First-principles data

- Li4CuSi [P4/mmm]: PET-OMat-S (machine-learned potential) (remark: without LO-TO splitting) maximum zone-center phonon frequency (no LO-TO splitting) 388 cm⁻¹
- CuMgO2 [Cmme], +3% uniaxial strain along [010]: hybrid DFT (HSE06) calculated bandgap energy 0.0 eV
- scheelite scandium vanadate, +1.5% biaxial strain in the (001) plane: PET-OMat-S (machine-learned potential) atomic volume 11 Å^3/atom [experimental value: unstrained ScVO4 (I41/amd): volume 11.79 Å³/atom (296 K, diffraction)]
- CdBeMg2S4 [R3m]: DFT (PBEsol) atomic volume 21 Å^3/atom
- CuYCl4 [I-4]: DFT (PBEsol) (remark: doubtful: it relaxed to a cell whose proportions differ from the given one's by over 8%) static k value 6
- Cu2TlAlSeS3 [P1]: evGW0@r2SCAN calculated bandgap energy 0.6 eV
- Al2CuAgS4 [I-42m]: PET-OMat-S+D3(BJ) (machine-learned potential) elastic stiffness constant C44 29.97 GPa, isotropic Poisson ratio (VRH) 0.367, longitudinal sound speed in the polycrystalline material 5.510 km/s, transverse acoustic velocity vT in polycrystalline form 2.529 km/s, elastic Debye temperature θD 316.1 K
- Be6CdS7 [R3m]: DFT (PBEsol) static k value 8
- ZnBiInS4 [Imma]: hybrid DFT (HSE06) calculated minimum vertical band gap 2.269 eV
- antiperovskite SnSr3O [Pm-3m], +2.4% biaxial strain in the (001) plane, other dimensions held: DFT (r2SCAN) (remark: without LO-TO splitting) maximum zone-center phonon frequency (no LO-TO splitting) 250 cm⁻¹
- AlAuHf [Amm2]: DFT (r2SCAN) (remark: doubtful: two programs disagree under PBEsol) a-axis length 3.192 angstrom
- AlZnNi [Pmmm]: SevenNet-0 (machine-learned potential) (remark: doubtful: it relaxed to a cell whose proportions differ from the given one's by over 8%) isotropic shear modulus μ (Hill approximation) 33.12 GPa, E_VRH 89.41 GPa, isotropic Poisson ratio (VRH) 0.350, longitudinal sound speed in the polycrystalline material 5.085 km/s, transverse acoustic velocity vT in polycrystalline form 2.444 km/s, elastic Debye temperature θD 331.1 K
- AlGaB2As3P [Pm]: DFT (PBEsol) (remark: doubtful) electron effective mass 0.35 m_0
- strontium hexafluorosilicate (SrSiF6) [R-3]: DFT (PBEsol) (remark: doubtful: it relaxed to a cell whose proportions differ from the given one's by over 8%) atomic volume 16 Å^3/atom
- AlB2-type calcium disilicide [P6/mmm]: DFT (PBEsol) atomic volume 20 Å^3/atom [experimental value: CaSi2 (P-3m1): volume 22.25 Å³/atom (diffraction)]
- AlTi5C2 [P-6m2]: DFT (r2SCAN) atomic volume 14 Å^3/atom
- GaCa3O [Pm-3m]: r2SCAN+D4 density of states within about 0.4 eV of the Fermi energy 0.530 states/eV per atom
- Pb2Cd4SSe5 [P3m1]: hybrid DFT (HSE06) calculated bandgap energy 1.5 eV
- Ca2SrO3 [P-3m1], at 2 GPa: DFT (r2SCAN) (remark: without LO-TO splitting) maximum zone-center phonon frequency (no LO-TO splitting) 514 cm⁻¹
- Ga2AlP2As [P3m1], +1.2% biaxial strain in the (0001) plane: r2SCAN+D3(BJ) atomic volume 21 Å^3/atom
- Sr2CdH6 [Fm-3m]: DFT (PBEsol) electron effective mass 0.44 m_0
- ordered SrMg0.5Zn0.5 [P4/mmm], +1.12% shear strain between [100] and [001]: MN15-L calculated bandgap energy 0.0 eV
- LaHBrI [R3m], at 1 GPa: HSE06+D3 (V − V0)/V0 -5.187 %
- B2 PdMn [Pm-3m], +1% biaxial strain in the (110) plane: DFT (LDA) (remark: not the ground state) atomic volume 14 Å^3/atom [experimental value: unstrained PdMn (Pm-3m): volume 15.63 Å³/atom (diffraction)]